crystal, space group, case, functional, remark, result, lab value
monoclinic benzene (C6H6), "P21/c, No. 14", -, HSE06+BSE, -, Eb (lowest direct exciton) 2.190 eV; first bright exciton energy EX 4.690 eV; refractive index at 589 nm including excitonic effects 1.838, -
Ti4Mo3, Cm, at 10 GPa, r2SCAN, -, electronic density of states near the Fermi level (within about 0.2 eV) 1.048 states/eV per atom, -
LaMnSiN, P4/nmm, spins ferromagnetic, PBEsol, -, electronic density of states near the Fermi level (within about 0.4 eV) 0.468 states/eV per atom; spin polarisation near the Fermi level 25.04 %; highest spin moment of any atom 1.476 Bohr magnetons, -
orthorhombic KAuO2, "Cmcm, No. 63", -, PBEsol, -, volume 19.2 Å^3/atom, KAuO2 (Pmmm): volume 15.75 Å³/atom (diffraction)
tetragonal Ti3AuIn2, "P4/mmm, No. 123", -, HSE06, -, electronic density of states near the Fermi level (within about 0.2 eV) 0.568 states/eV per atom, -
RbIrSbO6, P312, -, PBEsol, -, electronic density of states near the Fermi level (within about 0.2 eV) 0.653 states/eV per atom; spin polarisation near the Fermi level 35.95 %; highest spin moment of any atom 0.759 Bohr magnetons, -
Ge3Si4C3, R3m, +4.5% uniaxial strain along [11-20], PET-OMAD-S (machine-learned potential), -, E_strained − E_unstrained 13.54 meV atom⁻¹; uniaxial tensile stress (negative in compression) 6.467 GPa, -
rhombohedral CaLa2TiO6, "R-3, No. 148", -, DD-r2SCANH, -, computed minimum direct energy gap 5.634 eV; median energy of optical excitations 10.17 eV, -
cubic LuRu, "Pm-3m, No. 221", -, r2SCAN, -, "crystal density 12.53 g cm⁻³; mean nearest-neighbour (NN) spacing 2.875 Å; unit-cell edge length a 3.320 Å; ⟨dNN⟩ (Lu site, 8-fold coordination) 2.875 Å", a = 3.329 Å (diffraction)
Ag4Zn2TiGeSe8, C2, -, AM05, doubtful: it includes the strain energy of another functional's geometry, ΔHf -0.36 eV/atom, -
monoclinic FeGaO4, "P21/c, No. 14", in the RuGaO4 lattice, vdW-DF-cx, -, magnetic moment 0.50 μB/atom, -
tetragonal Ru3Ni3GeSi5, "P4mm, No. 99", -, optB86b-vdW, -, computed band gap Eg 0.00 eV, -
rhombohedral Ni2AuAl4, "R-3m, No. 166", -, LDA, -, electronic density of states near the Fermi level (within about 0.2 eV) 0.441 states/eV per atom, -
orthorhombic Ti5Ni6Cu, "Immm, No. 71", -, HSE06, -, ΔHf -0.30 eV/atom, -
tetragonal HfNb5MoN7, "I4mm, No. 107", -, MACE-MPA-0 (machine-learned potential), -, volume 11.1 Å^3/atom, -
BiO2, C2/c, +2% biaxial strain in the (001) plane, PBEsol, -, electron band mass 0.57 m_0, -